First-principles data

Crystal & Space group & Case & Method & Remark & Result & measured \\
\hline
NiSbSe & P213 & - & MACE-MPA-0 (machine-learned potential) & - & volume 18.9 Å³ per atom & volume = 18.79 Å³/atom (diffraction) \\
1T-hafnium diselenide & - & ultrathin sheet, 3 layers & r²SCAN+rVV10 & - & electron affinity 5.09 eV & - \\
Ga$_{2}$AlN$_{3}$(010) slab & Imm2 & 14.3 Å film & HSE06@PBE & - & calculated smallest direct gap 3.309 eV & Ga2AlN3 (alloy, P63mc): band gap = 4.09 eV (film, photoluminescence peak) \\
HfTa$_{3}$WC$_{5}$ & Cm & neutral carbon vacancy (site 4 of 5), 30-atom cell & PBE & - & density of states within about 0.4 eV of the Fermi level 0.315 states/eV per atom & - \\
wurtzite GaSb & P63mc & (11-20) surface, 10.8 Å film & PBEsol & - & mean distance to the nearest neighbour 2.628 Å; distance between the film's outermost nuclei 9.072 Å; shortest distance between two atoms 2.604 Å & - \\
AcN & P63mc & C substituting for N, 1 in 24 & r²SCAN+D3(BJ) & doubtful: it includes the strain energy of another functional's geometry & substitution energy 3.76 eV & - \\
ordered PbHf$_{0.5}$Ti$_{0.5}$O$_{3}$ & P4mm & neutral oxygen vacancy (next to 1 Hf), 30-atom cell, from the pure elements & PBE & - & formation energy 4.93 eV & - \\
LaAlO$_{3}$ (LAO) & I4/mcm & - & revPBE & - & calculated widest gap near the Fermi level 3.595 eV; calculated gap between filled and empty levels 3.595 eV & LaAlO3 (R-3c): band gap = 5.6 eV (single crystal, optical measurement) \\
PdNiSi & Cm & arsenic substituting for silicon (next to 4 Ni and 5 Pd), 1 in 9 & r2SCAN & - & density of states within about 0.4 eV of the Fermi level 0.212 states/eV per atom & - \\
TaVO$_{5}$ & P2/m & - & PBEsol & - & formation energy -2.56 eV per atom & - \\
ZnTe (zinc telluride) & - & arsenic substituting for tellurium, 12.5% As & PBE & - & calculated widest gap near the Fermi level 1.109 eV; calculated gap between filled and empty levels 0.000 eV & undoped ZnTe (F-43m): band gap = 2.26 eV (298 K) \\
W3MoS6Se2 & Cm & sheet, 1 layer & HSE03 & doubtful & ionization energy 6.09 eV & - \\
Ni$_{3}$P$_{2}$Cl$_{2}$ & C2/m & - & PBE & - & volume 15.3 Å³ per atom & - \\
ordered Mg$_{0.375}$Cd$_{0.625}$S & Pm & - & LDA & - & electron effective mass 0.17 electron masses & - \\
LiInBr$_{2}$I$_{2}$ & P2/m & ultrathin sheet, 2 layers & PBE+D3(BJ) & - & electron affinity 5.09 eV & - \\
Pb$_{3}$ZrTi$_{2}$O$_{9}$ & Cmm2 & neutral zirconium-on-titanium antisite defect, 30-atom cell, from the pure elements & PET-OMAD-S (machine-learned potential) & - & formation energy -0.55 eV & - \\
TiPdSi2 & Pmc21 & (010) surface, 14.3 Å film & WC & - & work function 4.59 eV & - \\
TiCuAl4 & P4/nmm & (100) surface, 6.1 Å film & LDA & - & work function 4.48 eV & - \\
CoNiSi$_{4}$ & P4/mmm & platinum substituting for nickel, 1 in 4 & r2SCAN & - & density of states within about 0.4 eV of the Fermi level 0.178 states/eV per atom & - \\
ordered Ga$_{0.5}$Al$_{0.5}$BN$_{2}$(11$\bar{2}$0) slab & P3m1 & 7.2 Å film & AM05 & - & electron affinity 2.74 eV & - \\
AlB2-type NbB2 & P6/mmm & - & r2SCAN & - & volume 9.2 Å³ per atom & - \\
ordered Sn$_{0.5}$Ge$_{0.5}$Sb$_{2}$Te$_{4}$ & P2/m & ultrathin sheet, 2 layers & LDA & - & electron affinity 4.55 eV & - \\
ordered Zn$_{0.5}$Hg$_{0.5}$S$_{0.5}$Te$_{0.5}$ & P3m1 & - & HSE06+D3(BJ) & - & calculated smallest direct gap 0.599 eV & - \\
SnGeSi2O8 & Immm & - & PBEsol & - & density 5.583 g/cm³; mean distance to the nearest neighbour 1.826 Å; lattice constant a 5.751 Å; lattice constant b 6.153 Å; lattice constant c 6.313 Å; mean distance from Ge to its 6 nearest neighbours 1.913 Å & - \\
beta-PtI2 & P21/c & (001) surface, 13.4 Å film & HSE06@PBE & - & ionization energy 6.37 eV & - \\
NbAs$_{2}$ (niobium diarsenide) & C2/m & silicon substituting for arsenic (6-fold site), 4.17% Si & PBEsol & - & lattice constant a 9.325 Å; lattice constant b 3.344 Å; lattice constant c 7.780 Å; mean distance from the doped site to its 6 nearest neighbours 2.633 Å; change in volume per atom -0.381 % & - \\
Mo3ReS8 & Pmm2 & - & LDA & doubtful: it includes the strain energy of another functional's geometry & formation energy -0.94 eV per atom & - \\
B3AlP2As2 & Cm & (010) surface, 3.4 Å film & LDA & - & ionization energy 5.60 eV & - \\
Ni$_{3}$Sn$_{4}$(001) slab & C2/m & 15.0 Å film & PBEsol & - & work function 4.38 eV & - \\
cubic indium(III) nitride(110) slab & - & 5.3 Å film & PBE & - & mean distance to the nearest neighbour 2.112 Å; distance between the film's outermost nuclei 3.689 Å; shortest distance between two atoms 2.083 Å & - \\
HfTiSi4 & F222 & - & PBEsol & - & lattice constant a 4.885 Å; lattice constant b 8.363 Å; lattice constant c 8.699 Å & - \\
PdNiSi$_{2}$ & Pmc2$_{1}$ & - & AM05 & - & density of states within about 0.2 eV of the Fermi level 0.259 states/eV per atom & - \\